Formula; Symmetry; Case; lab value; Functional; Remark; Result
NbPtCu; -; film, in (112̄0) orientation,, approximately 9 Å thick, with Ni on the outermost Cu sites; -; PBEsol; -; density of states within about 0.2 eV of the Fermi energy 0.880 states/eV per atom
Ta₅WAl₂C₄; P3̄m1, No. 164; neutral Ta on the Al site, 48-atom supercell, referenced to the pure elements; -; r2SCAN+SOC; doubtful: it includes the strain energy of another functional's geometry; defect formation energy 0.73 eV
ordered Hf₀.₅Zr₀.₅CoZn; Pm, No. 6; -; -; r2SCAN; -; "mass density 9.586 g/cc; mean nearest-neighbour (NN) spacing 2.557 angstrom; average distance d_avg from Zr to the 15 nearest atoms 2.963 angstrom; average distance d_avg from Hf to the 15 nearest atoms 2.962 angstrom"
CaPd₂In₇; I4/mmm, No. 139; neutral Ca on the Pd site, 30-atom supercell, referenced to the pure elements; -; PBEsol; -; defect formation energy 2.22 eV
Ti6In2N; P-3m1; (10-10) surface, 20.4 Å film; -; LDA; doubtful: it includes the strain energy of another functional's geometry; E_surf 1.90 J m-2
Zr₂CSi; Pmn2₁, No. 31; -; -; PET-OMat-S (machine-learned potential); doubtful: it relaxed to a cell whose proportions differ from the given one's by over 8%; K_0 107 GPa
RhNi₂Zn₃; P4/mmm, No. 123; (101) face, 5.5 Å thick layer; -; PBEsol; -; E_surf 2.20 J m-2
rock-salt YbP; -; -; a = 5.542 Å (rock salt (NaCl type), single crystal, 300 K, X-ray diffraction); r2SCAN; -; length of lattice vector a 5.602 angstrom
YCuSnS3; Ama2; Hg substituting for Cu, 1 in 6; -; HSE06; doubtful; calculated maximum bandgap in the neighbourhood of the Fermi energy 0.465 eV
Y₃Pd₈Au; Cm, No. 8; -; -; r2SCAN; -; "length of lattice vector a 9.256 angstrom; b 5.342 angstrom; c 9.335 angstrom"
NbRhPtPd; I4̄m2, No. 119; neutral Nb on the Pd site, 32-atom supercell, referenced to the pure elements; -; PBEsol; -; defect formation energy -0.14 eV
Hf2RuRh; P4/mmm; -; -; BLYP; -; elastic-constant Debye temperature T_D 247.5 K
delafossite AgAlO₂; R3̄m, No. 166; Hg replacing Al, site fraction 1/7; undoped AgAlO2 (3-layer polytype, R-3m): band gap 3.2 eV (powder, diffuse reflectance); HSE06; -; "calculated maximum bandgap in the neighbourhood of the Fermi energy 2.021 eV; calculated HOMO-LUMO energy gap ΔE_HL 0.000 eV; net μ_spin per cell 1 μB; max. atomic spin moment m_s 0.127 μB"
Sr₂Zn₆In; P3̄m1, No. 164; -; -; r2SCAN; -; ΔE_f -0.24 eV/atom
Ga₄AlN₂P₃; R3m, No. 160; Pb replacing Ga (site 3 of 4), site fraction 1/12; -; r2SCAN; -; energy of substitution 1.04 eV
α-TeO₂; -; Mo replacing Te, 12.5% Mo doping; undoped TeO2 (α, P41212): optical gap 3.75 eV; HSE06; -; "calculated maximum bandgap in the neighbourhood of the Fermi energy 1.641 eV; calculated HOMO-LUMO energy gap ΔE_HL 1.641 eV; net μ_spin per cell 2 μB"
MoNi₂; Cmcm, No. 63; (001) face, 10.4 Å thick layer; -; MS1; doubtful: it includes the strain energy of another functional's geometry; E_surf 2.48 J m-2
La₂Ag₂O₅; C2/m, No. 12; -; -; mBEEF; -; density of states within about 0.4 eV of the Fermi energy 0.211 states/eV per atom
LaAuCuGa₂; Cmme, No. 67; Zn replacing Au, site fraction 1/6; -; r2SCAN+rVV10; -; density of states within about 0.4 eV of the Fermi energy 0.488 states/eV per atom
MgAu₂AgAl₂; P3̄m1, No. 164; (101̄0) face, 15.5 Å thick layer; -; r2SCAN; -; WF 4.65 eV
CaLa3Pt2Si2; Pm; -; -; PBEsol; -; calculated energy gap 0.00 eV
HfTaTi₂Se₈; C2/m, No. 12; 2D sheet, thickness 1 layer; -; SOGGA; doubtful; WF 5.02 eV
MnFeGa; I4mm, No. 107; (110) face, 9.2 Å thick layer; -; r2SCAN; doubtful; E_surf 1.48 J m-2
FeCu₄S₄; I4̄2m, No. 121; -; -; MACE-MPA-0 (machine-learned potential); -; ΔE_f -0.28 eV/atom